CdCl<sub>2</sub> (cadmium chloride) (P-4m2) by r2SCAN+rVV10 → calculated E<sub>g</sub>^dir 3.344 eV [observed: CdCl2 (R-3m): band gap 6.4 eV (single crystal, near-normal-incidence reflectance)]
MgZnSnSiO<sub>6</sub> (R3) by PBE0@PBE → calculated E<sub>g</sub>^dir 5.199 eV